paraelectric lithium niobate | optB88-vdW | computed band gap: 2.47 eV; vs lab value: LiNbO3 (R3c): band gap = 4.0 eV (approximate)
WPF [P-6m2, No. 187], pressurized to 1 GPa | LDA | computed band gap: 0.00 eV
copper tungstate [P-1, No. 2] | HSE06 | computed band gap: 2.79 eV; vs lab value: band gap = 2.3 eV (triclinic, wolframite-related, 300 K, optical absorption)
Pb2SnS3 [Immm] | PBEsol | computed band gap: 0.00 eV
TiNbSi$_{2}$ [Pmmm, No. 47], uniaxial strain ε = +3% along [010] | r2SCAN | computed band gap: 0.00 eV
ScAlN$_{2}$ [R-3m, No. 166], uniaxial strain ε = +3% along [11-20] | HSE06 | computed band gap: 1.87 eV
Zr6BiSb [P-6m2], on the lattice of Ti6BiSb | rSCAN | computed band gap: 0.00 eV
ferroelectric cesium dihydrogen phosphate | HSE06 | computed band gap: 7.14 eV
PbTiO$_{2}$Te [I4mm, No. 107], pressurized to 10 GPa | r2SCAN | computed band gap: 0.00 eV
InGaAl2O6 [Cm] | RPBE | computed band gap: 2.34 eV
In$_{3}$GaSe$_{4}$ [I422, No. 97], (110) plane strained biaxially by -1.2% | PBEsol | computed band gap: 0.00 eV
In3AlSb4 [Pmm2] | RPBE | computed band gap: 0.00 eV